1. Ca$_{3}$CuRh (P2$_{1}$/m), +0.8% biaxial strain in the (100) plane: PBEsol energy relative to the unstrained cell 0.568 meV/atom, mean in-plane stress, positive in tension 0.577 GPa
2. As$_{2}$BaZn$_{2}$ (P-3m1), +2% biaxial strain in the (0001) plane, other dimensions held: HSE06 theoretical band gap 0.4 eV [experiment: unstrained As2BaZn2 (tetragonal ThCr2Si2-type (beta), I4/mmm): band gap = 0.23 eV (ceramic, four-probe dc conductivity)]
3. LaMg$_{2}$O$_{6}$W (R3): SevenNet-0 (machine-learned potential) volume 12 Å³/atom
4. Fe$_{4}$MnNi$_{2}$Pt$_{4}$Ru (P4mm): r²SCAN magnetic moment 1.8 μB/atom